Calculated properties

Compound	Symmetry	Case	measured	Method	Remark	Result
InGa2AlO6	R3	-	-	PBEsol+D3(BJ)	-	calculated band gap 2.66 eV
As<sub>2</sub>S<sub>3</sub> (arsenic trisulfide)	-	sheet, uniaxial ΔL/L<sub>0</sub> = -1% along the in-plane direction orthogonal to a shortest lattice vector	-	PET-MAD-S 1.6 (machine-learned potential)	doubtful: it relaxed to a cell whose proportions differ from the given one's by over 8%	lowest optical phonon at the zone centre (negative if imaginary) 31.00 cm⁻¹
CuBiF<sub>4</sub>	No. 166	at 10 GPa	-	r²SCAN	-	lattice constant a 3.995 Å; lattice constant c 16.41 Å; density 7.653 g/cm³; mean distance to the nearest neighbour 2.187 Å; shortest distance from Cu to its first shell of neighbours 2.172 Å; longest distance from Cu to its first shell of neighbours 2.367 Å
Si<sub>3</sub>Sn	No. 156	at 1.5 GPa	-	BLYP	-	density of states within about 0.4 eV of the Fermi level 0.092 states/eV per atom
In<sub>2</sub>GaAlSb<sub>4</sub>	No. 8	-	-	PET-MAD-S 1.6 (machine-learned potential)	-	volume 32.0 Å³/atom
antifluorite Be<sub>2</sub>Si	-	-	-	LDA	-	calculated band gap 0.00 eV
YPtSb	F-43m	-	-	PBEsol	-	bulk modulus 111 GPa
TiAu	No. 221	with the lattice vectors of TiPt	unstrained TiAu (orthorhombic Pmma): ordered moment = 0.15 μB (for Ti, neutron diffraction)	WC	-	density of states within about 0.2 eV of the Fermi level 1.382 states/eV per atom; mean Fermi velocity 2.941 10⁵ m/s; spin polarisation near the Fermi level 21.72 %; largest spin moment on one atom 0.497 μB